Relaxed structures from a DFT study of Ni on Te's site in TeO2 (P41212)

They can include metastable forms and reference structures, such as a clean host or a free molecule. Learned potentials proposed many of the starting structures, and made any amorphous part.

A periodic cell (NiO32Te15, charge +2), relaxed in HSE06 with forces of up to 0.19 eV/Å left:
48
Lattice="-9.6885 0 0 0 -9.6885 0 -4.8443 -4.8443 7.7035" pbc="T T T"
Te -9.52 -4.659 0
Te -4.641 -4.671 0.019
O -8.22 -6.2 0.549
O -3.058 -5.838 0.515
O -2.997 -1.006 0.542
O -7.998 -1.225 0.565
Ni -9.543 -9.96 0.964
O -4.197 -8.254 1.31
O -8.836 -3.625 1.422
O -4.199 -3.442 1.405
Te -2.581 -7.074 1.84
Te -7.215 -2.398 1.771
Te -2.628 -2.279 1.851
O -9.182 -8.421 2.037
Te -7.583 -7.224 1.988
O -6.024 -10.353 2.295
O -5.971 -5.581 2.292
O -10.86 -5.586 2.396
O -10.617 -10.451 2.477
O -3.552 -11.28 3.325
O -3.577 -6.57 3.327
O -8.184 -11.551 3.443
O -8.368 -6.409 3.493
Te -4.968 -5.067 3.745
Te -5.015 -9.789 3.752
Te -9.803 -9.544 3.914
Te -9.846 -5.018 3.858
O -11.422 -8.547 4.323
O -6.636 -3.817 4.254
O -6.62 -8.574 4.379
O -11.545 -3.725 4.36
O -5.641 -11.056 5.023
Te -7.367 -12.08 5.15
O -10.341 -10.966 5.238
O -10.428 -6.16 5.235
O -5.439 -6.194 5.166
Te -11.835 -12.102 5.64
Te -12.004 -7.398 5.781
Te -7.012 -7.339 5.76
O -8.475 -4.025 6.202
O -13.223 -9.074 6.269
O -8.447 -8.896 6.322
O -4.578 -13.733 6.914
O -5.673 -13.248 7.025
O -11.032 -12.916 7.121
O -10.941 -7.908 7.219
O -5.915 -7.86 7.202
Te -9.524 -14.283 7.629

A periodic cell (NiO32Te15, charge +1, net moment 3 μB), relaxed in HSE06 with forces of up to 0.32 eV/Å left:
48
Lattice="-9.6885 0 0 0 -9.6885 0 -4.8443 -4.8443 7.7035" pbc="T T T"
Te -9.51 -4.692 0.022
Te -4.638 -4.683 0.048
O -3.042 -5.872 0.532
O -2.982 -1.013 0.518
O -8.151 -6.162 0.555
O -8.052 -1.195 0.589
Ni -9.609 -9.809 0.802
O -4.173 -8.279 1.315
O -8.883 -3.637 1.448
O -4.146 -3.439 1.394
Te -7.293 -2.33 1.833
Te -2.581 -2.262 1.848
Te -2.542 -7.089 1.869
O -9.147 -8.378 2.009
Te -7.579 -7.238 1.983
O -6.011 -10.324 2.299
O -5.912 -5.538 2.324
O -10.615 -10.431 2.415
O -10.815 -5.59 2.388
O -3.524 -11.258 3.298
O -3.537 -6.559 3.343
O -8.181 -11.528 3.488
O -8.328 -6.386 3.491
Te -5.005 -9.779 3.759
Te -4.959 -5.048 3.813
Te -9.778 -9.646 3.894
Te -9.81 -5.019 3.857
O -11.392 -8.592 4.334
O -6.631 -3.825 4.274
O -6.646 -8.637 4.389
O -11.56 -3.754 4.36
O -5.55 -11.077 5.022
O -5.448 -6.288 5.136
O -10.376 -11.007 5.212
O -10.39 -6.177 5.215
Te -7.248 -12.126 5.323
Te -11.867 -12.145 5.645
Te -11.964 -7.432 5.772
Te -7.028 -7.383 5.76
O -8.492 -4.052 6.197
O -13.204 -9.067 6.304
O -8.435 -8.958 6.325
O -4.949 -13.678 6.739
O -5.94 -12.884 7.021
O -11.033 -12.945 7.112
O -10.874 -7.937 7.186
O -5.943 -7.911 7.201
Te -9.507 -14.311 7.647

A periodic cell (NiO32Te15, net moment 2 μB), relaxed in HSE06 with forces of up to 0.35 eV/Å left:
48
Lattice="-9.6885 0 0 0 -9.6885 0 -4.8443 -4.8443 7.7035" pbc="T T T"
Te -4.628 -9.585 0.017
Ni -9.264 -9.201 0.038
Te -4.684 -4.676 0.01
O -8.137 -0.953 0.438
O -8.046 -6.087 0.535
O -3.117 -6.009 0.529
O -3.139 -1.199 0.517
O -4.136 -8.446 1.413
O -4.155 -3.572 1.422
O -9.006 -3.545 1.374
O -9.03 -8.473 1.666
Te -7.559 -2.087 1.82
Te -7.488 -7.197 1.942
Te -2.562 -7.138 1.92
Te -2.577 -2.283 1.947
O -11.062 -10.322 2.418
O -10.879 -5.573 2.419
O -6.127 -5.579 2.447
O -6.125 -10.342 2.451
O -8.632 -11.356 3.296
O -3.663 -6.609 3.329
O -3.688 -11.462 3.371
O -8.486 -6.608 3.431
Te -9.927 -9.798 3.785
Te -9.776 -5.048 3.829
Te -5.008 -5.045 3.837
Te -5.002 -9.847 3.865
O -11.368 -3.654 4.236
O -11.469 -8.476 4.339
O -6.586 -8.575 4.389
O -6.54 -3.731 4.408
O -10.56 -10.902 5.237
O -5.468 -10.981 5.284
O -5.491 -6.169 5.261
O -10.397 -6.065 5.266
Te -11.902 -12.367 5.707
Te -11.983 -7.404 5.781
Te -7.082 -7.412 5.772
Te -6.947 -12.365 5.892
O -13.266 -4.029 6.13
O -13.259 -9 6.291
O -8.437 -8.989 6.298
O -8.35 -4.195 6.332
O -10.826 -12.846 7.127
O -6.012 -7.98 7.199
O -10.868 -7.939 7.183
O -5.85 -12.924 7.307
Te -14.395 -9.524 7.692

A periodic cell (NiO32Te15, charge -1, net moment 1 μB), relaxed in HSE06:
48
Lattice="-9.6885 0 0 0 -9.6885 0 -4.8443 -4.8443 7.7035" pbc="T T T"
Te -4.669 -9.551 0.001
Ni -9.211 -9.21 0.001
Te -9.551 -4.668 0
Te -4.682 -4.682 0
O -8.088 -0.978 0.429
O -3.095 -6.025 0.513
O -3.102 -1.157 0.512
O -8.069 -6.056 0.556
O -4.144 -8.422 1.403
O -4.129 -3.579 1.396
O -8.997 -3.53 1.377
O -9.017 -8.447 1.627
Te -7.514 -2.097 1.819
Te -2.553 -7.144 1.916
Te -2.549 -2.236 1.937
Te -7.523 -7.189 1.958
O -6.132 -10.304 2.439
O -10.883 -5.56 2.422
O -6.09 -5.524 2.435
O -11.031 -10.351 2.491
O -8.569 -11.38 3.298
O -3.739 -11.439 3.304
O -3.641 -6.6 3.324
O -8.492 -6.56 3.44
Te -4.987 -5.018 3.837
Te -9.863 -9.831 3.868
Te -4.994 -9.838 3.852
Te -9.828 -4.984 3.853
O -11.405 -3.647 4.264
O -6.594 -8.582 4.401
O -11.445 -8.483 4.38
O -6.536 -3.723 4.407
O -5.507 -6.186 5.214
O -5.459 -10.975 5.265
O -10.369 -10.933 5.27
O -10.404 -6.038 5.285
Te -12.035 -12.366 5.747
Te -11.989 -7.396 5.788
Te -7.08 -7.392 5.767
Te -6.942 -12.357 5.887
O -13.292 -4.171 6.077
O -13.267 -8.987 6.301
O -8.423 -8.972 6.309
O -8.375 -4.152 6.328
O -10.9 -12.913 7.148
O -10.87 -7.938 7.19
O -6.001 -7.945 7.193
O -5.823 -12.932 7.276

A periodic cell (NiO32Te15, charge -2, net moment 2 μB), relaxed in HSE06 with forces of up to 0.18 eV/Å left:
48
Lattice="-9.6885 0 0 0 -9.6885 0 -4.8443 -4.8443 7.7035" pbc="T T T"
Ni -9.315 -9.315 0
Te -9.541 -4.716 0.005
Te -4.676 -4.675 0.001
O -8.055 -6.041 0.539
O -3.096 -6.022 0.511
O -8.105 -1.164 0.472
O -3.093 -1.135 0.508
O -4.156 -8.42 1.39
O -9.013 -3.617 1.425
O -4.105 -3.564 1.383
O -9.006 -8.383 1.631
Te -7.505 -2.215 1.85
Te -7.567 -7.217 1.95
Te -2.555 -7.148 1.912
Te -2.533 -2.216 1.928
O -6.147 -10.326 2.446
O -10.87 -5.582 2.419
O -6.047 -5.47 2.413
O -11.011 -10.338 2.493
O -8.587 -11.429 3.307
O -3.728 -11.433 3.295
O -3.634 -6.587 3.318
O -8.447 -6.521 3.469
Te -4.993 -4.97 3.837
Te -5.014 -9.858 3.853
Te -9.813 -9.835 3.867
Te -9.824 -4.98 3.852
O -11.365 -3.602 4.236
O -6.589 -8.572 4.409
O -11.431 -8.477 4.386
O -6.585 -3.742 4.397
O -5.495 -6.166 5.212
O -5.481 -10.991 5.259
O -10.314 -10.891 5.29
O -10.426 -6.025 5.287
Te -12.063 -12.409 5.755
Te -11.993 -7.398 5.792
Te -7.059 -7.378 5.776
Te -7.059 -12.348 5.854
O -13.228 -4.162 6.072
O -13.265 -8.999 6.313
O -8.408 -8.949 6.322
O -8.461 -4.168 6.28
O -10.886 -12.899 7.164
O -6.008 -12.949 7.232
O -10.867 -7.939 7.194
O -5.979 -7.937 7.196
Te -9.561 -14.386 7.698

A periodic cell (NiO32Te15, charge -4), relaxed in HSE06 with forces of up to 0.19 eV/Å left:
48
Lattice="-9.6885 0 0 0 -9.6885 0 -4.8443 -4.8443 7.7035" pbc="T T T"
Te -9.598 -4.717 0.034
Ni -8.669 -9.129 0.052
O -3.129 -6.037 0.46
O -8.126 -1.262 0.538
O -3.132 -1.091 0.534
O -8.086 -5.867 0.801
O -4.095 -3.583 1.325
O -4.236 -8.422 1.36
O -9.214 -3.559 1.477
O -8.969 -8.403 1.724
Te -2.534 -7.18 1.828
Te -7.582 -2.299 1.937
Te -2.537 -2.217 1.926
Te -7.531 -7.218 2.038
O -10.762 -5.783 2.307
O -5.976 -5.431 2.358
O -6.201 -10.408 2.464
O -11.111 -10.349 2.608
O -3.82 -11.489 3.228
O -3.569 -6.541 3.25
O -8.648 -11.466 3.383
O -8.253 -6.616 3.63
Te -5.016 -9.922 3.825
Te -4.95 -4.973 3.805
Te -10.052 -4.833 3.8
Te -9.886 -9.801 3.939
O -11.478 -3.661 3.871
O -6.598 -8.665 4.413
O -11.459 -8.418 4.383
O -6.566 -3.77 4.415
O -5.478 -6.277 5.06
O -5.466 -11.036 5.243
O -10.578 -5.971 5.241
O -10.377 -10.746 5.407
Te -7.067 -7.37 5.69
Te -7.129 -12.353 5.838
Te -12.032 -7.342 5.794
O -13.118 -4.59 5.969
Te -12.461 -12.522 6.217
O -8.44 -8.934 6.283
O -8.438 -4.232 6.262
O -13.24 -9.049 6.401
O -10.742 -12.882 6.981
O -5.984 -7.972 7.116
O -6.075 -12.814 7.239
O -10.855 -7.889 7.159
Te -9.565 -9.517 7.648
Te -9.584 -14.406 7.667

A periodic cell (NiO32Te15, charge -4), relaxed in HSE06 with forces of up to 0.13 eV/Å left:
48
Lattice="-9.6885 0 0 0 -9.6885 0 -4.8443 -4.8443 7.7035" pbc="T T T"
Ni -9.043 -9.085 0.03
Te -9.583 -4.693 0.03
O -3.111 -6.075 0.469
O -8.026 -1.11 0.523
O -3.099 -1.083 0.559
O -8.119 -5.825 0.857
O -4.074 -3.598 1.33
O -4.234 -8.428 1.384
O -9.199 -3.471 1.418
O -9.132 -8.338 1.775
Te -2.517 -7.209 1.847
Te -7.549 -2.236 1.885
Te -2.504 -2.224 1.941
Te -7.62 -7.236 2.038
O -10.736 -5.803 2.293
O -5.963 -5.519 2.35
O -6.141 -10.401 2.458
O -11.075 -10.36 2.623
O -3.788 -11.489 3.243
O -3.526 -6.564 3.28
O -8.592 -11.437 3.357
O -8.281 -6.597 3.649
Te -4.977 -9.914 3.833
Te -4.932 -4.999 3.774
Te -10.049 -4.839 3.782
O -11.499 -3.7 3.809
Te -9.859 -9.811 3.966
O -6.595 -8.66 4.38
O -11.435 -8.429 4.398
O -6.553 -3.786 4.411
O -5.473 -6.286 5.047
O -5.44 -11.031 5.249
O -10.59 -5.943 5.243
O -10.347 -10.808 5.404
Te -7.051 -7.366 5.667
Te -7.081 -12.383 5.841
Te -12.014 -7.345 5.801
O -13.318 -4.514 5.903
Te -12.491 -12.517 6.185
O -8.403 -8.969 6.295
O -8.439 -4.19 6.297
O -13.202 -9.057 6.403
O -10.868 -13 7.089
O -5.952 -7.954 7.076
O -10.821 -7.889 7.149
O -6 -12.881 7.23
Te -9.572 -14.431 7.699
Te -9.535 -9.534 7.656

A periodic cell (NiO32Te15, charge -3, net moment 1 μB), relaxed in HSE06 with forces of up to 0.13 eV/Å left:
48
Lattice="-9.6885 0 0 0 -9.6885 0 -4.8443 -4.8443 7.7035" pbc="T T T"
Te -9.594 -4.692 0.011
Te -4.705 -4.703 -0.001
O -3.109 -6.033 0.516
O -3.079 -1.16 0.545
O -7.982 -1.118 0.504
O -8.134 -5.976 0.624
O -4.153 -8.446 1.377
O -4.128 -3.585 1.376
O -9.085 -3.544 1.402
O -9.258 -8.336 1.785
Te -7.719 -7.29 1.927
Te -2.536 -7.175 1.893
Te -7.501 -2.222 1.87
Te -2.531 -2.241 1.966
O -10.851 -5.597 2.415
O -6.042 -5.54 2.358
O -6.136 -10.348 2.455
O -11.09 -10.376 2.583
O -3.768 -11.476 3.309
O -8.6 -11.424 3.322
O -3.608 -6.605 3.302
O -8.428 -6.5 3.512
Te -5.014 -5.017 3.784
Te -9.865 -9.858 3.922
Te -5.012 -9.856 3.853
Te -9.828 -4.974 3.856
O -11.346 -3.589 4.202
O -6.633 -8.614 4.396
O -11.452 -8.45 4.4
O -6.581 -3.755 4.385
O -5.533 -6.247 5.118
O -5.504 -10.982 5.25
O -10.391 -10.882 5.347
O -10.445 -6.006 5.294
Te -7.086 -7.376 5.739
Te -12.151 -12.577 5.791
Te -7.069 -12.344 5.835
Te -12.022 -7.381 5.812
O -13.191 -4.433 5.906
O -13.291 -9 6.327
O -8.432 -8.973 6.325
O -8.393 -4.239 6.303
O -10.829 -12.99 7.085
O -5.965 -12.827 7.2
O -10.879 -7.955 7.187
O -6.005 -7.929 7.158
Te -9.534 -14.443 7.697
Ni -13.895 -13.893 7.698

A periodic cell (NiO32Te15), relaxed in HSE06 with forces of up to 0.24 eV/Å left:
48
Lattice="-9.6885 0 0 0 -9.6885 0 -4.8443 -4.8443 7.7035" pbc="T T T"
Te -4.668 -9.546 0.008
Ni -9.185 -9.184 0
Te -4.686 -4.687 0
O -8.075 -0.959 0.378
O -3.102 -6.007 0.519
O -3.181 -1.203 0.508
O -8.05 -6.076 0.603
O -4.153 -8.402 1.408
O -4.172 -3.605 1.428
O -8.992 -3.513 1.355
O -8.979 -8.581 1.654
Te -7.529 -2.066 1.784
Te -2.55 -7.127 1.917
Te -2.599 -2.274 1.928
Te -7.459 -7.147 2.008
O -11.101 -10.332 2.418
O -6.116 -10.316 2.423
O -10.871 -5.562 2.41
O -6.064 -5.627 2.53
O -3.735 -11.464 3.34
O -8.6 -11.322 3.255
O -3.599 -6.565 3.362
O -8.506 -6.589 3.455
Te -9.914 -9.814 3.748
Te -5.001 -9.845 3.852
Te -9.834 -4.991 3.853
Te -4.969 -5.068 3.958
O -11.434 -3.662 4.248
O -11.411 -8.445 4.343
O -6.619 -8.58 4.365
O -6.478 -3.755 4.449
O -10.472 -10.909 5.175
O -5.471 -10.96 5.282
O -5.489 -6.257 5.286
O -10.405 -6.028 5.295
Te -11.992 -12.303 5.693
Te -11.971 -7.394 5.787
Te -7.12 -7.442 5.776
Te -6.91 -12.372 5.92
O -13.428 -4.135 6.048
O -13.248 -8.995 6.297
O -8.449 -9.018 6.276
O -8.357 -4.145 6.35
O -10.923 -12.896 7.101
O -6.048 -8.024 7.197
O -10.851 -7.946 7.185
O -5.803 -12.918 7.326
Te -14.391 -9.512 7.696

A periodic cell (NiO32Te15), relaxed in HSE06 with forces of up to 0.14 eV/Å left:
48
Lattice="-9.6885 0 0 0 -9.6885 0 -4.8443 -4.8443 7.7035" pbc="T T T"
Te -4.661 -9.556 0.012
Te -4.687 -4.687 0.001
O -8.061 -0.972 0.379
O -3.109 -6.013 0.525
O -3.149 -1.189 0.504
O -8.066 -6.069 0.58
O -4.15 -8.419 1.413
O -4.154 -3.586 1.413
O -8.999 -3.517 1.359
O -8.955 -8.523 1.687
Te -7.524 -2.084 1.795
Te -2.555 -7.134 1.92
Te -2.579 -2.263 1.931
Te -7.511 -7.163 1.987
O -11.056 -10.322 2.408
O -6.12 -10.323 2.429
O -10.884 -5.563 2.416
O -6.076 -5.649 2.503
O -3.72 -11.448 3.335
O -8.591 -11.333 3.261
O -3.616 -6.588 3.362
O -8.507 -6.57 3.456
Te -9.915 -9.823 3.793
Te -4.999 -9.842 3.852
Te -4.978 -5.072 3.916
Te -9.836 -4.99 3.853
O -11.416 -3.662 4.248
O -11.434 -8.462 4.345
O -6.607 -8.565 4.368
O -6.487 -3.748 4.443
O -10.49 -10.924 5.204
O -5.48 -10.964 5.275
O -5.478 -6.214 5.298
O -10.408 -6.039 5.289
Te -12.01 -12.352 5.715
Te -11.979 -7.399 5.785
Te -7.109 -7.425 5.773
Te -6.929 -12.367 5.908
O -13.372 -4.114 6.011
O -13.265 -8.993 6.291
O -8.432 -8.999 6.292
O -8.362 -4.153 6.345
O -10.918 -12.911 7.124
O -10.857 -7.954 7.18
O -6.035 -7.994 7.2
O -5.816 -12.905 7.324
Ni -14.062 -14.063 7.702
Te -14.402 -9.505 7.691

A periodic cell (NiO32Te15, charge -4), relaxed in HSE06:
48
Lattice="-9.6885 0 0 0 -9.6885 0 -4.8443 -4.8443 7.7035" pbc="T T T"
Te -4.718 -9.596 0.004
Te -4.7 -4.699 0
O -3.121 -6.044 0.506
O -3.081 -1.174 0.549
O -7.962 -1.091 0.499
O -8.133 -6.013 0.617
O -4.165 -8.464 1.403
O -4.108 -3.593 1.382
O -9.031 -3.538 1.355
O -9.231 -8.353 1.809
Te -7.692 -7.299 1.941
Te -2.503 -7.163 1.902
Te -7.481 -2.213 1.855
Te -2.51 -2.233 1.967
O -10.823 -5.603 2.425
O -6.021 -5.526 2.363
O -6.122 -10.337 2.467
O -11.072 -10.364 2.583
O -3.747 -11.465 3.312
O -8.595 -11.413 3.302
O -3.589 -6.582 3.315
O -8.399 -6.481 3.51
Te -4.991 -4.999 3.786
Te -9.843 -9.835 3.919
Te -4.983 -9.827 3.852
Te -9.766 -4.918 3.853
O -11.325 -3.554 4.196
O -6.621 -8.59 4.392
O -11.427 -8.432 4.389
O -6.568 -3.749 4.403
O -5.519 -6.227 5.121
O -5.493 -10.965 5.238
O -10.371 -10.864 5.342
O -10.449 -5.978 5.279
Te -7.078 -7.355 5.737
Te -12.146 -12.539 5.766
Te -7.057 -12.324 5.85
Te -12.007 -7.347 5.802
O -13.199 -4.391 5.892
O -13.307 -9.009 6.302
O -8.438 -8.953 6.321
O -8.383 -4.186 6.349
O -10.859 -12.979 7.088
O -5.935 -12.804 7.205
O -10.888 -7.964 7.198
O -6.018 -7.927 7.154
Ni -13.887 -13.886 7.702
Te -14.439 -9.562 7.701

A periodic cell (NiO32Te15, charge -1, net moment 3 μB), relaxed in HSE06 with forces of up to 0.23 eV/Å left:
48
Lattice="-9.6885 0 0 0 -9.6885 0 -4.8443 -4.8443 7.7035" pbc="T T T"
Te -4.671 -9.563 0.008
Ni -9.364 -9.31 0.003
Te -4.67 -4.676 0.026
O -8.043 -6.075 0.525
O -3.108 -5.999 0.544
O -8.166 -1.159 0.46
O -3.136 -1.17 0.504
O -4.13 -8.44 1.396
O -9.015 -3.645 1.423
O -4.12 -3.547 1.414
O -9.002 -8.42 1.671
Te -7.56 -2.204 1.842
Te -7.544 -7.254 1.929
Te -2.552 -7.141 1.932
Te -2.56 -2.251 1.927
O -11.023 -10.29 2.394
O -10.877 -5.579 2.434
O -6.043 -5.487 2.422
O -6.144 -10.35 2.454
O -8.652 -11.405 3.3
O -3.672 -11.431 3.347
O -3.647 -6.591 3.335
O -8.442 -6.546 3.445
Te -9.879 -9.807 3.777
Te -9.765 -5.035 3.837
Te -5.003 -4.985 3.846
Te -5.027 -9.85 3.862
O -11.452 -8.481 4.348
O -11.342 -3.609 4.257
O -6.592 -8.556 4.4
O -6.588 -3.73 4.374
O -10.49 -10.872 5.241
O -5.504 -10.985 5.269
O -10.411 -6.066 5.262
O -5.487 -6.133 5.272
Te -11.897 -12.327 5.734
Te -7.053 -12.367 5.85
Te -11.989 -7.408 5.783
Te -7.062 -7.389 5.792
O -13.172 -3.984 6.194
O -13.25 -9.022 6.31
O -8.419 -8.974 6.323
O -8.427 -4.22 6.272
O -10.758 -12.782 7.136
O -6.02 -12.96 7.245
O -5.987 -7.966 7.204
O -10.861 -7.946 7.181
Te -14.384 -9.583 7.695

A periodic cell (NiO32Te15, charge +4, net moment 4 μB), relaxed in HSE06 with forces of up to 0.35 eV/Å left:
48
Lattice="-9.6885 0 0 0 -9.6885 0 -4.8443 -4.8443 7.7035" pbc="T T T"
Te -9.47 -4.63 0.031
O -3.141 -5.869 0.309
O -2.933 -0.961 0.522
O -8.172 -6.181 0.614
O -8.053 -1.159 0.599
O -4.13 -3.518 1.07
Ni -9.512 -9.943 1.282
O -4.235 -8.258 1.265
O -8.83 -3.569 1.46
Te -2.655 -7.032 1.72
Te -7.247 -2.288 1.805
Te -2.614 -2.312 1.761
Te -7.335 -7.007 2.067
O -5.976 -5.542 2.242
O -6.058 -10.295 2.279
O -10.877 -5.616 2.337
O -10.701 -10.639 2.591
O -8.989 -8.825 2.784
O -3.698 -11.475 3.201
O -3.654 -6.511 3.22
O -8.265 -6.241 3.486
O -8.262 -11.368 3.639
Te -4.917 -9.822 3.677
Te -4.883 -4.939 3.671
Te -9.916 -5.031 3.835
Te -9.837 -9.84 4.096
O -6.351 -8.311 4.234
O -6.579 -3.681 4.16
O -11.35 -8.733 4.422
O -11.744 -3.96 4.464
O -5.673 -10.909 5.033
Te -7.302 -12.064 5.238
O -10.363 -6.29 5.159
O -5.368 -5.934 5.197
O -10.387 -11.234 5.278
Te -6.82 -7.176 5.638
Te -11.97 -12.296 5.703
O -8.844 -9.239 5.694
Te -11.951 -7.447 5.738
O -8.49 -4.055 6.141
O -13.142 -9.079 6.325
O -5.913 -7.89 7.106
O -4.828 -13.573 7.168
O -11.1 -13.004 7.172
O -5.566 -12.638 7.233
O -10.886 -7.892 7.217
Te -9.641 -9.594 7.536
Te -9.496 -14.343 7.592

A periodic cell (NiO32Te15, charge +4), relaxed in HSE06 with forces of up to 0.19 eV/Å left:
48
Lattice="-9.6885 0 0 0 -9.6885 0 -4.8443 -4.8443 7.7035" pbc="T T T"
Te -9.484 -4.629 0.025
O -3.147 -5.854 0.306
O -2.906 -0.956 0.543
O -8.161 -6.165 0.614
O -8.095 -1.114 0.612
O -4.139 -3.5 1.063
Ni -9.628 -9.928 1.256
O -4.234 -8.25 1.267
O -8.856 -3.552 1.446
Te -2.655 -7.019 1.712
Te -7.281 -2.252 1.799
Te -2.618 -2.327 1.773
Te -7.342 -7.016 2.062
O -5.984 -5.548 2.238
O -6.067 -10.281 2.28
O -10.876 -5.612 2.332
O -10.704 -10.677 2.634
O -9.027 -8.82 2.757
O -3.717 -11.484 3.198
O -3.65 -6.492 3.212
O -8.276 -6.258 3.484
O -8.264 -11.349 3.663
Te -4.931 -9.832 3.686
Te -4.899 -4.942 3.669
Te -9.913 -5.032 3.83
Te -9.826 -9.835 4.1
O -6.603 -3.689 4.143
O -6.364 -8.317 4.231
O -11.353 -8.736 4.43
O -11.724 -3.937 4.44
O -5.669 -10.922 5.043
Te -7.299 -12.077 5.246
O -10.378 -6.279 5.157
O -5.374 -5.942 5.193
O -10.363 -11.223 5.31
Te -6.833 -7.181 5.632
Te -11.946 -12.29 5.697
O -8.842 -9.214 5.7
Te -11.962 -7.445 5.733
O -8.468 -4.064 6.155
O -13.159 -9.072 6.317
O -5.934 -7.902 7.099
O -4.65 -13.656 7.163
O -11.089 -13.02 7.163
O -5.396 -12.726 7.246
O -10.903 -7.882 7.217
Te -9.647 -9.577 7.535
Te -9.488 -14.342 7.6

A periodic cell (NiO32Te15, charge +3, net moment 3 μB), relaxed in DD-RSH-CAM with forces of up to 0.19 eV/Å left:
48
Lattice="-9.6885 0 0 0 -9.6885 0 -4.8443 -4.8443 7.7035" pbc="T T T"
Te -9.457 -4.627 0.042
O -3.104 -5.939 0.312
O -2.855 -0.947 0.569
O -8.174 -6.152 0.678
O -8.182 -1.009 0.666
O -3.967 -3.511 0.918
Ni -9.778 -9.715 1.096
O -4.176 -8.285 1.321
O -8.933 -3.522 1.44
Te -2.628 -7.006 1.76
Te -2.554 -2.297 1.798
Te -7.448 -2.1 1.905
Te -7.361 -7.003 2.094
O -6.058 -10.286 2.332
O -6.025 -5.54 2.298
O -10.866 -5.596 2.366
O -10.75 -10.597 2.551
O -9.089 -8.737 2.726
O -3.72 -11.503 3.152
O -3.666 -6.422 3.184
O -8.27 -6.26 3.51
O -8.352 -11.231 3.559
Te -4.933 -9.886 3.734
Te -4.943 -4.952 3.706
Te -9.908 -5.033 3.841
Te -9.764 -9.886 3.997
O -6.374 -8.421 4.268
O -6.589 -3.712 4.284
O -11.282 -8.784 4.444
O -11.658 -3.944 4.451
O -5.582 -10.994 5.077
O -10.374 -6.271 5.138
O -5.413 -6.054 5.132
O -10.389 -11.231 5.197
Te -7.169 -12.18 5.505
O -8.827 -9.274 5.641
Te -6.83 -7.265 5.626
Te -11.871 -12.312 5.707
Te -11.885 -7.52 5.714
O -8.314 -4.061 6.297
O -13.079 -9.077 6.4
O -5.022 -13.587 7.007
O -10.936 -13.011 7.12
O -5.928 -12.701 7.136
O -10.766 -7.934 7.125
O -5.89 -7.942 7.057
Te -9.588 -9.55 7.46
Te -9.399 -14.348 7.672

A periodic cell (NiO32Te15, charge +2, net moment 2 μB), relaxed in DD-RSH-CAM with forces of up to 0.29 eV/Å left:
48
Lattice="-9.6885 0 0 0 -9.6885 0 -4.8443 -4.8443 7.7035" pbc="T T T"
Te -4.609 -4.658 0.02
Te -9.497 -4.614 0.021
O -3.018 -1.022 0.527
O -8.013 -6.011 0.566
O -3.064 -5.827 0.569
O -8.027 -1.195 0.613
Ni -9.563 -9.773 0.796
O -4.141 -8.262 1.256
O -8.907 -3.571 1.435
O -4.143 -3.44 1.373
Te -2.573 -7.073 1.849
Te -7.285 -2.327 1.83
Te -2.634 -2.254 1.843
O -8.99 -8.271 1.909
Te -7.573 -7.021 2.023
O -6.027 -10.354 2.307
O -10.604 -10.347 2.402
O -5.976 -5.746 2.378
O -10.88 -5.602 2.448
O -3.553 -11.257 3.285
O -3.596 -6.61 3.314
O -8.125 -11.594 3.51
O -8.36 -6.281 3.509
Te -5.026 -9.82 3.748
Te -4.979 -5.149 3.849
Te -9.854 -9.682 3.947
Te -9.909 -4.981 3.889
O -6.577 -3.896 4.258
O -11.387 -8.604 4.38
O -6.625 -8.606 4.366
O -11.628 -3.8 4.458
O -5.592 -11.102 4.987
O -10.417 -11.041 5.167
O -5.447 -6.307 5.19
O -10.408 -6.183 5.21
Te -7.221 -12.198 5.27
Te -11.888 -12.162 5.696
Te -11.939 -7.427 5.787
Te -7.036 -7.431 5.759
O -8.505 -4.094 6.173
O -13.213 -9.003 6.321
O -8.418 -8.977 6.303
O -4.847 -13.679 6.725
O -5.921 -13.016 6.949
O -10.992 -12.887 7.129
O -10.831 -7.956 7.15
O -5.961 -7.96 7.188
Te -9.5 -14.299 7.627

A periodic cell (NiO32Te15, charge +1, net moment 3 μB), relaxed in DD-RSH-CAM with forces of up to 0.23 eV/Å left:
48
Lattice="-9.6885 0 0 0 -9.6885 0 -4.8443 -4.8443 7.7035" pbc="T T T"
Te -9.473 -4.663 0.019
Te -4.627 -4.652 0.052
O -3.006 -0.998 0.547
O -8.164 -6.137 0.564
O -3.077 -5.826 0.596
O -8.064 -1.188 0.647
Ni -9.635 -9.814 0.813
O -4.151 -8.258 1.274
O -8.87 -3.628 1.441
O -4.155 -3.41 1.384
Te -2.63 -2.257 1.847
Te -2.566 -7.061 1.872
Te -7.308 -2.32 1.85
O -9.131 -8.362 1.968
Te -7.618 -7.226 1.969
O -6.03 -10.346 2.33
O -5.902 -5.516 2.326
O -10.622 -10.43 2.444
O -10.834 -5.601 2.403
O -3.546 -11.259 3.289
O -3.554 -6.559 3.336
O -8.172 -11.553 3.495
O -8.354 -6.378 3.46
Te -5.039 -9.811 3.777
Te -4.974 -5.068 3.814
Te -9.815 -5.038 3.837
Te -9.806 -9.666 3.904
O -6.613 -3.837 4.292
O -6.627 -8.674 4.424
O -11.373 -8.596 4.352
O -11.522 -3.741 4.36
O -5.572 -11.109 5.011
O -5.492 -6.307 5.092
O -10.385 -10.999 5.192
O -10.411 -6.176 5.178
Te -7.234 -12.165 5.329
Te -11.836 -12.157 5.631
Te -11.921 -7.44 5.767
Te -7.006 -7.415 5.76
O -8.477 -4.059 6.204
O -13.152 -9.05 6.346
O -8.386 -8.961 6.375
O -4.993 -13.704 6.723
O -5.977 -12.931 6.992
O -10.987 -12.925 7.08
O -10.808 -7.925 7.138
O -5.893 -7.89 7.166
Te -9.493 -14.288 7.638
